rutile HfO2 in P42/mnm by DFT (r2SCAN) => formation enthalpy -3.76 eV atom⁻¹ [measured: HfO2 (monoclinic, P21/c): formation enthalpy = -1144 kJ/mol]
ZnSb₂O₆ in P3̄1m, trigonal by a calculation of effective masses (r2SCAN on HSE06's structure, without spin-orbit coupling) => ⟨mh*⟩ 3.46 m₀, electron density-of-states effective mass 0.26 m₀, effective electron mass mn* in the direction of lowest mass 0.25 m₀, maximum directional electron effective mass 0.30 m₀, CB to CB+1 separation ΔE at the CBM k-point 4.19 eV, DOS effective mass md* for holes 10.49 m₀
intermetallic TlBi₂ in Cmmm, orthorhombic by DFT (r2SCAN) => average volume per atom 32.0 Å³/atom
Li₄Cu₂SbAs in I4̄2d, tetragonal by DFT (r2SCAN) => CBM effective mass 0.39 m₀
NaPaXe₂Cl₆ in Fm3̄m, cubic by r2SCAN+rVV10 => bulk elastic modulus 14 GPa
LiV₂ReO₉ (lithium vanadium rhenium oxide) in P4/n, tetragonal by DFT (r2SCAN) => high-frequency relative permittivity 3.93, lowest optical phonon frequency 43 cm-1, highest Γ-point phonon frequency including LO–TO splitting 1078 cm-1, highest principal index of refraction 2.09, largest principal component of the Born dynamical charge on vanadium 8.00 e
Ni₄BeB₄ (nickel beryllium boride) in C2/m, monoclinic by DFT (r2SCAN) => D_calc 6.75 g/cc, energy relative to competing phases 54 meV/atom, atomisation energy per atom 5.46 eV atom⁻¹, DOS(EF) 0.26 per eV per atom
rock-salt CaTe in Fm3̄m, cubic by r2SCAN+rVV10 => average volume per atom 32.0 Å³/atom [measured: volume = 31.93 Å³/atom (diffraction)]
intermetallic LiNi₂Be in Fm3̄m, cubic by DFT (r2SCAN) => D_calc 5.93 g/cc, energy relative to competing phases 94 meV/atom, atomisation energy per atom 3.81 eV atom⁻¹, DOS(EF) 0.37 per eV per atom
Tl₂TiO₃ (thallium titanium oxide) in P2₁/m, monoclinic by r2SCAN+rVV10 => atomisation energy per atom 5.09 eV atom⁻¹
intermetallic ZrBe₂ in P6₃/mmc, hexagonal by DFT-PBEsol => average volume per atom 13.3 Å³/atom
PdTeSe in P3m1, trigonal by optB86b-vdW => net spin moment 0.00 μB/atom
RbCrSnSe₄ (rubidium chromium tin selenide) in Pm, monoclinic by r2SCAN+rVV10 => maximum local magnetic moment 2.91 μ_B, spontaneous magnetization 0.00 T, energy of the lowest non-ferromagnetic order relative to the ferromagnetic state -22 meV per magnetic atom
1T-TaS₂ by r2SCAN+rVV10 => formation enthalpy -1.19 eV atom⁻¹ [measured: TaS2 (phase not stated): formation enthalpy = -84.6 kcal/mol (298 K)]
Y₂O₂(O₂) in C2/m, monoclinic by hybrid DFT (HSE06) => calculated minimum direct band gap 5.91 eV
marcasite-type RuTe₂ in Pnnm, orthorhombic, temperature: 300 by DFT (r2SCAN) => κL along the highest-κ direction at 300 K (r2SCAN, BTE) 26.35 W m⁻¹ K⁻¹, κ_lat along the lowest-conductivity axis (T = 300 K, BTE, r²SCAN) 21.17 W m⁻¹ K⁻¹, ratio of maximum to minimum directional lattice thermal conductivity at 300 K from the Boltzmann transport equation with the r2SCAN functional 1.24, lattice contribution to the thermal conductivity at 300 K (directional average, single isotope per element, r2SCAN + BTE) 26.82 W m⁻¹ K⁻¹, r2SCAN Boltzmann-equation mean phonon linewidth relative to frequency at 300 K 0.2 %, fraction of the phonon thermal conductivity carried by interband tunneling at 300 K (r2SCAN BTE) 0.0 %